Simulation summary

AuCNS (Pnnm) by DFT-r2SCAN → volume per atom 19.4 Å3/atom
Zn4SeS3F4 (P1) by DFT-PBEsol → total (electronic + ionic) dielectric constant 5.8
HfWSSe3 (P3m1) by r2SCAN+rVV10 → lowest q = 0 optical phonon frequency ν_opt (minus sign if imaginary) 19.44 1/cm
IrO2 (P42/mnm) by DFT-PBEsol → density of electronic states g(E) within roughly 0.2 eV on either side of the Fermi level 0.475 states/eV per atom, free-carrier plasma energy averaged over all directions 3.936 eV, Drude plasma frequency for light polarized in the basal plane 4.240 eV, bare c-axis plasma frequency ωp,c 3.244 eV, direction-averaged ρλ 11.97 10⁻¹⁶ Ω m², ρλ figure of merit for basal-plane transport 10.73 10⁻¹⁶ Ω m²
Ba2Ca2P2O (I4/mmm), on the lattice of Ba2Ca2As2O by WC → computed minimum direct energy gap 0.628 eV
TaV2C2 (R-3m) by TM → E_f -0.59 eV per atom
CaHg3F8 (Pm-3m) by DFT-PBEsol → G_VRH 18.89 GPa, VRH-averaged elastic modulus E 53.21 GPa, maximum zone-centre vibrational frequency of the computational cell 368.4 1/cm, mixing enthalpy with respect to Fm-3m CaF2 and Fm-3m HgF2 0.227 meV per atom, Poisson's ratio (Voigt–Reuss–Hill average) 0.409, vL (polycrystal) 3.952 km s⁻¹
ScHfTi2N4 (P2/m) by DFT-PBEsol → ρ(300 K) 16.3 uOhm cm
Pt2AgAu (P2/m) by EAM (force field) (remark: without LO-TO splitting) → highest Γ-point phonon frequency 193 1/cm
Ag2TlBiI4Br2 (P1) by DFT-r2SCAN (remark: without LO-TO splitting) → highest Γ-point phonon frequency 153 1/cm
xenon dibromide (I4/mmm) by r2SCAN+D3(BJ) (remark: doubtful) → average electron effective mass 0.70 m₀
Lu3CuO6 (P-1) by DFT-PBEsol (remark: doubtful) → total (electronic + ionic) dielectric constant 18.1
Sr3InO (Pm-3m), -1% biaxial strain in the (001) plane by HSE03 → lowest q = 0 optical phonon frequency ν_opt (minus sign if imaginary) 80.95 1/cm
Au2Cu3 (R-3m) by DFT-PBEsol → bulk elastic modulus 152 GPa
RbMgSbI6 (P312), at 6 GPa by DFT-PBEsol → lowest q = 0 optical phonon frequency ν_opt (minus sign if imaginary) -38.51 1/cm, average high-frequency dielectric constant 5.940, zero-frequency electronic refractive index (directional average) 2.437, birefringence Δn (ne − no) -0.085
MoCo2NiAl2 (I4mm) by HSE12 (remark: doubtful: it relaxed to a cell whose proportions differ from the given one's by over 8%) → computed bandgap energy 0.00 eV
LiMgP (R-3m) by WC → average electron effective mass 0.38 m₀
VW2 (I4/mmm) by DFT-r2SCAN → volume per atom 14.9 Å3/atom
SnB2O3F2 (P31m) by DFT-r2SCAN → average high-frequency dielectric constant 3.322, zero-frequency electronic refractive index (directional average) 1.823, birefringence Δn (ne − no) -0.027
CsMg4PAs2 (P4/mmm), at 3 GPa by HISS → lowest q = 0 optical phonon frequency ν_opt (minus sign if imaginary) 58.38 1/cm
CoPt3Si8 (Pm-3m) by SCAN (remark: doubtful: it includes the strain energy of another functional's geometry) → E_f -0.57 eV per atom
TiNiCuIn (F-43m) by DFT-HSE06 → density of electronic states g(E) within roughly 0.2 eV on either side of the Fermi level 0.335 states/eV per atom, average Fermi velocity 4.503 10⁵ m/s, G_VRH 54.19 GPa, VRH-averaged elastic modulus E 144.6 GPa, elastic constant C11 183.8 GPa, elastic constant C12 126.0 GPa
CuAsSe (P-3m1) by r2SCAN+D3(BJ) → volume per atom 21.1 Å3/atom; vs lab value: CuAsSe (Pbcn): volume = 21.29 Å³/atom (diffraction)
CdInGaSe2Te2 (C2), at 4 GPa by DFT-r2SCAN → d_max from In to its first coordination shell 2.746 Å, volumetric strain -9.675 %
Hf2VS3Te3 (P3m1) by rVV10 → E_f -0.98 eV per atom
LiFeF6 (R-3), +5.4% shear strain between [0001] and [11-20] by PBEsol0 → lowest q = 0 optical phonon frequency ν_opt (minus sign if imaginary) 79.01 1/cm
Ta3N2 (R-3c) by DFT-r2SCAN → density 15.45 g/cm3, average nearest-neighbor distance 2.133 Å, unit cell dimension a 5.235 Å, lattice parameter c 15.51 Å, average Ta-site bond length (4 nearest neighbors) 2.168 Å
Mg2SnSiAs4 (I-4) by TASK → harmonic average of the effective mass of holes over crystal directions 0.378 m₀
WCoCu (Imm2) by DFT-r2SCAN (remark: without LO-TO splitting) → highest Γ-point phonon frequency 266 1/cm
Ti4Pt4In2BiSb (I-4), +4.5% uniaxial strain along [110], other dimensions held by DFT-PBEsol → total energy per atom referenced to zero strain 25.24 meV per atom, uniaxial normal stress (compression negative) 8.723 GPa
SrCaPd2O6 (Amm2) by DFT-PBEsol → G_VRH 73.35 GPa, VRH-averaged elastic modulus E 189.6 GPa, maximum zone-centre vibrational frequency of the computational cell 625.4 1/cm, mixing enthalpy with respect to Cmcm CaPdO3 and Cmcm SrPdO3 6.544 meV per atom, Poisson's ratio (Voigt–Reuss–Hill average) 0.292, vL (polycrystal) 6.315 km s⁻¹
BaMgAg (P-6m2) by DFT-HSE06 → E_f -0.15 eV per atom